At the SevenNet-l3i5 (machine-learned potential) level, tetragonal Ni2FeAlC [P4/mmm] shows a volume of 10.7 Å³/atom.
At the GGA-PBEsol level, rutile TiO2 [P42/mnm] shows a volume of 10.3 Å³/atom. In experiments on TiO2 (P42/mnm), the volume is 10.38 Å³/atom (diffraction).
At the r2SCAN+D3(BJ) level, rhombohedral Bi2PoSe2 [R3m] shows a volume of 31.2 Å³/atom.
According to GGA-PBEsol, orthorhombic Pt5W [Cmmm] has a volume of 15.1 Å³/atom.
At the optB86b-vdW level, monoclinic ordered Bi2Te0.5Se2.5 [Cm] shows a volume of 30.3 Å³/atom.
At the PET-OMat-S (machine-learned potential) level, cubic SnNiPdTi [F-43m] shows a volume of 15.7 Å³/atom.
According to GGA-PBEsol, tetragonal NiSc2Zn [P4/mmm] has a volume of 16.6 Å³/atom.
According to PET-OMat-S+D3(BJ) (machine-learned potential), monoclinic HgSe [Cm] has a volume of 29.5 Å³/atom. As measured, HgSe (F-43m) has a volume of 28.15 Å³/atom (diffraction).
According to MACE-MPA-0 (machine-learned potential), hexagonal In3NiLa3Ge2 [P-62m] has a volume of 24.6 Å³/atom.
According to GGA-PBEsol, monoclinic InSc2Y3N6 [C2/m] has a volume of 13.0 Å³/atom.
According to GGA-PBEsol, monoclinic Pb2Cs2STe2 [C2/m] has a volume of 42.6 Å³/atom.
At the r2SCAN+rVV10 level, orthorhombic Ta3Sr2Ba2NaO12 [Fmmm] shows a volume of 13.7 Å³/atom.